Simulation summary

Al₃Sc₆In₂GaN₁₂ (P-1) / rev-vdW-DF2 / electron effective mass 0.48 electron masses
Ti₃AuAl₂ (P4/mmm) / DFT-HSE06 / theoretical band gap 0.0 eV
Cd₃Zn₄O₇ (R3m), neutral zinc-site vacancy (site 3 of 4), 42-site supercell, all Δμ = 0 relative to the elemental phases / DFT-r2SCAN / formation energy 5.7 eV
AuAl (Pnma), (010) surface, 7.0 Å film / DFT-PBEsol / surface energy 1.3 J/m²
K₂Mo₂O₇ (P-1), fluorine substituting for oxygen (site 3 of 7), 1/28 substitution / DFT-PBEsol (remark: doubtful) / theoretical widest gap near the Fermi level 2.625 eV
SrRhAs (P213) / DFT-PBEsol / volume 23 Å³ per atom
Sr₂MgBi₂ (110) surface (Cmc2₁), film thickness 18.8 Å / DFT-PBEsol / ionization energy 3.0 eV
La₆ZnGa₅ (001) surface (Immm), film thickness 7.9 Å / HSEsol / density of states within about 0.2 eV of the Fermi level 0.866 states/eV per atom
NiAs-type MgTe, tantalum substituting for magnesium, 1/36 substitution / AM05 (remark: doubtful: it includes the strain energy of another functional's geometry) / substitution energy 3.2 eV
rosiaite-type MnSb₂O₆ / DFT-PBEsol / theoretical band gap 0.0 eV; vs measured: MnSb2O6 (P321): band gap 1.78 eV (nanostructure, photoacoustic spectroscopy)
NbS₃-I (P-1), freestanding sheet, 1 ML / rev-vdW-DF2 / electron affinity 4.7 eV
Sc3HfC2S2 (P3m1), (11-20) surface, 8.5 Å film / DFT-PBEsol / density of states within about 0.2 eV of the Fermi level 0.254 states/eV per atom
ordered TaW₂.₅Mo₀.₅ (Pbam) / DFT-HSE06 / density of states within about 0.4 eV of the Fermi level 0.339 states/eV per atom
Ca₃Al₄Sn₂ (P31m), neutral aluminum-site vacancy (9-fold site), 54-site supercell, all Δμ = 0 relative to the elemental phases / r²SCAN+D3(BJ)-ATM / formation energy 1.0 eV
Y₂O₂Te (I4/mmm), neutral tellurium-site vacancy, 25-site supercell, all Δμ = 0 relative to the elemental phases / r²SCAN+D3(BJ)-ATM / formation energy 4.1 eV
Zn₇S₄Se₃ (R3m) / DFT-HSE06 / formation energy -0.9 eV per atom
Be2AlGaSi2N6 (P1) / RPA@r²SCAN / formation energy -1.2 eV per atom
NiGaO₃, (001)-oriented slab, ~9 Å thick ({0001} of the parent hexagonal lattice) / DFT-PBEsol / theoretical band gap 0.2 eV
WPt₆In (P4/mmm), neutral indium on the platinum site (next to 4 In and 8 Pt), 32-site supercell, all Δμ = 0 relative to the elemental phases / DFT-r2SCAN / formation energy 0.9 eV
TeO₂ (P2₁2₁2₁), nickel substituting for tellurium, with 12.5% nickel / DFT-PBEsol / net spin moment of the cell 2 μB / largest spin moment on one atom 1.501 μB
Zr₈Au (001) surface (I4/mmm), film thickness 4.2 Å / r²SCAN+SOC (remark: doubtful) / density of states within about 0.2 eV of the Fermi level 0.812 states/eV per atom
MgCd2S3 (Cmc21), (100) surface, 6.1 Å film / DFT-HSE06 / ionization energy 6.8 eV
Si6C5Ge (C222), neutral C interstitial, 72-atom cell / B3LYP / theoretical widest gap near the Fermi level 0.989 eV / theoretical gap between filled and empty levels 0.989 eV
InAl₅N₆ (P3m1), neutral nitrogen-site vacancy (site 1 of 6), 48 atoms per supercell / DFT-PBEsol / mean outward shift of the defect site's first shell of neighbours -0.010 Å / largest shift of a host atom 0.060 Å